Calculated properties

Task: estimate the PBE result for the (11-20) surface of rhombohedral LiNbO3 in No. 161 (10.3 Å film).
Answer: ionization energy 6.80 eV

Task: estimate the r2SCAN result for a sheet of In1 Sb1 Se1 Te2 (remark: doubtful).
Answer: ionization energy 4.94 eV

Q: What does PBE give for the (100) surface of tetragonal Sr2NiMoO6 (11.1 Å film) (remark: not the ground state)?
A: The ionization energy is 4.94 eV.

Q: What does LDA+U give for the (100) surface of ordered SrZr0.5Ti0.5O3 in No. 87 (11.1 Å film)?
A: The ionization energy is 6.20 eV.

Q: What does HSE06@PBE give for the (11-20) surface of InAl2As3 in P3m1 (6.2 Å film)?
A: The ionization energy is 5.65 eV.

Task: estimate the PBEsol result for the (100) surface of CsRbSe in P4/nmm (11.5 Å film).
Answer: ionization energy 3.23 eV

Task: estimate the PBEsol result for the (110) surface of R-Nb2O5 in C2/m (11.0 Å film).
Answer: ionization energy 6.73 eV
In the lab, Nb2O5 (phase not stated) shows an ionisation energy of 7.79 eV.

Task: estimate the PBE result for the (001) surface of monoclinic InGaO3 in No. 12 (11.8 Å film).
Answer: ionization energy 6.52 eV

Task: estimate the HSE06@PBE result for a sheet of 1T-HfSe2 in P-3m1 (1 layer).
Answer: ionization energy 5.91 eV

Q: What does MS2 give for the (001) surface of B1 ZnO (8.5 Å film)?
A: The ionization energy is 5.17 eV.
Measurements on ZnO (P63mc) find an ionisation energy of 7.4 eV.

Q: What does WC give for the (11-20) surface of Al3 As1 N1 P1 in No. 156 (5.5 Å film)?
A: The ionization energy is 5.24 eV.

Task: estimate the rVV10 result for a sheet of Nb1 S3 Se1 Sn1 in No. 8 (1 layer).
Answer: ionization energy 5.76 eV

Task: estimate the PW91 result for the (0001) surface of beta-Si3N4 in P63/m (5.8 Å film).
Answer: ionization energy 6.24 eV

Q: What does PBE0@PBE give for a sheet of Sb2 Se2 Te1 in No. 160 (2 layers) (remark: doubtful)?
A: The ionization energy is 5.75 eV.

Task: estimate the r2SCAN result for the (100) surface of Ag1 Cu1 In2 S4 in No. 82 (8.4 Å film).
Answer: ionization energy 5.18 eV

Q: What does PBE0@PBE give for a sheet of rhombohedral WS2 (3 layers) (remark: doubtful)?
A: The ionization energy is 5.58 eV.
Measurements on WS2 (R3m) find an ionisation energy of 5.74 eV (film, 1 layer).

Q: What does HSE06@PBE give for the (0001) surface of alpha-Al2O3 in R-3c (8.7 Å film)?
A: The ionization energy is 7.85 eV.

Task: estimate the PBE result for the (010) surface of GaAlSb2 in Cm (6.6 Å film).
Answer: ionization energy 4.75 eV

Task: estimate the PBEsol result for the (010) surface of ordered Ga0.75Al0.25As0.5P0.5 in No. 8 (5.9 Å film).
Answer: ionization energy 5.29 eV

Task: estimate the rev-vdW-DF2 result for a sheet of F2 H4 N2 Sn1 in No. 12 (2 layers).
Answer: ionization energy 6.19 eV

Q: What does PBE+D3 give for the (100) surface of CsPbBr3 in I4/mcm (4.1 Å film)?
A: The ionization energy is 5.67 eV.
Experiment gives CsPbBr3 (orthorhombic perovskite, Pnma) an ionisation energy of 6.53 eV (film, UPS with fitted band onset).

Task: estimate the PBE+D3(BJ) result for a sheet of CdI2-type SnSe2 (5 layers).
Answer: ionization energy 5.83 eV

Q: What does PBEsol give for a (001) film of ZrSiO4 (about 13 Å thick, with Se for the outermost O)?
A: The ionization energy is 4.77 eV.

Q: What does PBE+D3(BJ) give for the (110) surface of zinc-blende CdSe in No. 216 (8.6 Å film)?
A: The ionization energy is 5.66 eV.
As measured, CdSe (wurtzite, P63mc) has an ionisation energy of 6.62 eV ((110) face, photothreshold).

Q: What does LDA give for a sheet of Al1 B1 C1 O1 in No. 156 (3 layers) (remark: doubtful)?
A: The ionization energy is 3.44 eV.

Q: What does r2SCAN give for the (111) surface of C in Fd-3m (10.3 Å film, hydrogen-capped)?
A: The ionization energy is 3.60 eV.

Q: What does HSE06@PBE give for the (100) surface of ordered Si0.5Ge0.5 in No. 51 (4.0 Å film, hydrogen-capped)?
A: The ionization energy is 5.43 eV.

Task: estimate the PBE result for the (11-20) surface of As1 Cd2 I1 in No. 160 (9.0 Å film).
Answer: ionization energy 5.14 eV

Task: estimate the PBE0@PBE result for the (010) surface of ordered Ge0.5Si0.5O2 in No. 65 (15.3 Å film).
Answer: ionization energy 9.43 eV

Q: What does r2SCAN give for the (110) surface of zinc-blende GaAs (10.0 Å film)?
A: The ionization energy is 5.17 eV.
Measurements on the (110) surface of GaAs (F-43m) find an ionisation energy of 5.47 eV ((110) face).

Task: estimate the PBE result for the (11-20) surface of Cl1 H1 Na2 in No. 166 (3.7 Å film).
Answer: ionization energy 4.87 eV

Task: estimate the PBEsol result for the (10-10) surface of Ba1 Cl2 in No. 189 (13.8 Å film).
Answer: ionization energy 6.86 eV